First-principles data

We ran DFT-r2SCAN on tetragonal Hf2Si in I4/mcm ((001) plane strained biaxially by +2.4%, remaining dimensions unchanged) and found that its calculated E_gap is 0.00 eV.
When rhombohedral Y4Te3 in R-3m is calculated with DFT-HSE06, the calculated E_gap is 0.00 eV.
When trigonal NaScTe2 in P-3m1 is calculated with HSE12s, the calculated E_gap is 1.53 eV. In the lab, NaScTe2 (R-3m) shows a band gap of 1.2 eV (powder, optical absorption).
When tetragonal ScHfNi in P4/nmm is calculated with DFT-HSE06, the calculated E_gap is 0.00 eV.
When monoclinic W2TiS5Te in Cm is calculated with B3LYP+SOC, the calculated E_gap is 0.93 eV.
We ran DFT-HSE06 on trigonal Cd3ZnS3Te in P3m1 (under biaxial strain of -1.5% in the (0001) plane) and found that its calculated E_gap is 0.54 eV.
When BePb3S2Te2 in R3m is calculated with DFT-HSE06, the calculated E_gap is 0.92 eV.
We ran DFT-PBEsol on tetragonal InGa4P5 in I-4 and found that its calculated E_gap is 1.50 eV.
We ran r2SCANh on wurtzite SiGe in P63mc (at 4 GPa) and found that its calculated E_gap is 1.02 eV. When Si0.5Ge0.5 (alloy, amorphous) is measured, the optical gap is 1.43 eV (film, hydrogenated a-Si,Ge:H, about 50 at.% Ge, magnetron sputtered, Tauc plot).
When tetragonal Al2TeSe4 in I4/m (under 0.5 GPa) is calculated with DFT-r2SCAN, the calculated E_gap is 1.69 eV.
We ran SG4 on cubic ScAgCuIn in F-43m (under biaxial strain of -1% in the (001) plane) and found that its calculated E_gap is 0.00 eV.
When monoclinic SrSnP in P21/m is calculated with BLYP, the calculated E_gap is 0.00 eV. In the lab, SrSnP (P4/nmm) shows a band gap of 0 eV (a metal, no gap).
We ran DFT-r2SCAN on monoclinic TlCdFBr2 in P21/m and found that its calculated E_gap is 3.69 eV.
We ran rev-vdW-DF2 on trigonal Cd3Sb2 in P-3m1 and found that its calculated E_gap is 0.00 eV.
When tetragonal ZnIn2GeN4 in I-42m is calculated with SOGGA, the calculated E_gap is 0.41 eV.
We ran r2SCAN+D4 on tetragonal RbMg4As3 in P4/mmm (fixed RbMg4Sb3 cell) and found that its calculated E_gap is 1.31 eV.
We ran DSH on tetragonal MgCd4Te5 in I-4 and found that its calculated E_gap is 2.22 eV.
When monoclinic InSb3Se3Te3 in Pm is calculated with DFT-HSE06, the calculated E_gap is 0.50 eV.
When Rb2HfFBr5 in I4mm is calculated with DD-RSH-CAM, the calculated E_gap is 6.17 eV.
We ran HSE12s on MgScIrPt in F-43m and found that its calculated E_gap is 0.00 eV.
We ran DFT-r2SCAN on AlB4N5 in R3m and found that its calculated E_gap is 3.47 eV.
When monoclinic Al4AsSbBi2 in P2/m (under 1.5 GPa) is calculated with DFT-r2SCAN, the calculated E_gap is 0.00 eV.
When TiIrRhCd in I-4m2 (on the lattice of TiIrRhIn) is calculated with DFT-PBEsol, the calculated E_gap is 0.00 eV.
We ran DFT-HSE06 on PdCu2Al in P4/mmm and found that its calculated E_gap is 0.00 eV.